Calculated properties

AM05 run on Na2MgH4 (space group #139) finished: mean atomic volume = 12.7 Å³ per atom
PBEsol+D3(BJ) run on CdBi2S4 (space group #166), uniaxial strain ε = +0.75% along [1-100] finished: mean atomic volume = 22.8 Å³ per atom
r²SCAN run on Ba2ZnO2Cl2 (space group #12) finished: mean atomic volume = 23.2 Å³ per atom
r²SCAN run on ZrNi2In3 (space group #191) finished: mean atomic volume = 18.4 Å³ per atom
GFN1-xTB (tight binding) run on B5N3As2 (space group #8) finished: mean atomic volume = 8.6 Å³ per atom
r²SCAN run on NbCu2 (space group #227) finished: mean atomic volume = 13.7 Å³ per atom
rVV10 run on C5H3I2N (space group #42), uniaxial strain ε = -0.75% along [100] finished: mean atomic volume = 15.7 Å³ per atom; vs measured: unstrained C5H3I2N (Fmm2): volume 16.30 Å³/atom (148 K, diffraction)
GGA-PBEsol run on Sc2Rh4Zn2B (space group #139) finished: mean atomic volume = 13.9 Å³ per atom
CHGNet 0.3.0 (machine-learned potential) run on Heusler FeCo2Ge finished: mean atomic volume = 11.7 Å³ per atom
r²SCAN run on Re3ZrS4Te4 (space group R3m) finished: mean atomic volume = 23.4 Å³ per atom
GGA-PBEsol run on NpN (space group #186) finished: mean atomic volume = 17.5 Å³ per atom
GFN1-xTB (tight binding) run on In2Ga3As5 (space group Imm2), +2% biaxial strain in the (001) plane finished: mean atomic volume = 25.0 Å³ per atom
BEEF-vdW run on Co3Ni3Ge2Si4 (space group Pm), at 4 GPa finished: mean atomic volume = 11.8 Å³ per atom
GGA-PBEsol run on Ba3SrGe2O6 (space group #164), +1% isotropic strain within the (10-10) plane finished: mean atomic volume = 18.4 Å³ per atom
GGA-PBEsol run on ScRuZn5 (space group #123), -2.4% isotropic strain within the (001) plane finished: mean atomic volume = 16.1 Å³ per atom
r²SCAN run on TiSn3S7Se (space group #160), uniaxial strain ε = +1% along [0001] finished: mean atomic volume = 23.5 Å³ per atom
r²SCAN run on InGa3Al2As2Sb4 (space group P1), P1 order with 43% unlike pairs finished: mean atomic volume = 27.8 Å³ per atom
PET-MAD-S 1.6 (machine-learned potential) run on Ti2NbNi3Cu3Al3 (space group Imm2), at 20 GPa finished: mean atomic volume = 11.8 Å³ per atom
PET-OMat-S (machine-learned potential) run on DyAgCu4 (space group #216), +1% isotropic strain within the (111) plane finished: mean atomic volume = 15.2 Å³ per atom
GGA-PBEsol run on LaMgPO (space group #166) finished: mean atomic volume = 19.3 Å³ per atom
PET-OMat-S (machine-learned potential) run on Fe5Pd6Ge (space group #71) finished: mean atomic volume = 14.1 Å³ per atom
r²SCAN run on Li7Cu (space group #65) finished: mean atomic volume = 18.2 Å³ per atom
r²SCAN run on Al4PAsSb2 (space group #121) finished: mean atomic volume = 25.3 Å³ per atom
N12 run on Sc5Co4Pd (space group P4/mmm) finished: mean atomic volume = 15.1 Å³ per atom
N12 run on Cu4Ag2Al9 (space group C2/m) finished: mean atomic volume = 14.7 Å³ per atom
rVV10 run on C10H14O4Pt (space group P-1), +1% biaxial strain in the (001) plane finished: mean atomic volume = 9.3 Å³ per atom; vs measured: unstrained C10H14O4Pt (P-1): volume 9.54 Å³/atom (200 K, diffraction)
GGA-PBEsol run on TiAu2Zn (space group P4/mmm) finished: mean atomic volume = 15.9 Å³ per atom
GGA-PBEsol run on Mg3Cu3P4 (space group #215) finished: mean atomic volume = 17.6 Å³ per atom
GGA-PBEsol run on L12 CoPt3, +2% isotropic strain within the (110) plane finished: mean atomic volume = 14.4 Å³ per atom; vs measured: unstrained CoPt3 (Pm-3m): volume 14.06 Å³/atom (diffraction)
r²SCAN run on Zr3W3C5 (space group #8), +2% isotropic strain within the (001) plane finished: mean atomic volume = 12.9 Å³ per atom
r²SCAN run on V2WO8 (space group #35), +0.5% isotropic strain within the (001) plane finished: mean atomic volume = 12.9 Å³ per atom
GGA-PBEsol run on Nb2TaMo6 (space group #12), uniaxial strain ε = -3% along [100] finished: mean atomic volume = 15.8 Å³ per atom